Computed values

crystal  space group  theory  result  experiment
zinc carbodiimide  I-42d, No. 122  HSE06  theoretical VBM–CBM gap 4.90 eV  band gap 4.32 eV (indirect gap)
In2AgY  Cmcm, No. 63  r2SCAN  mean atomic volume 23.2 A^3/atom  -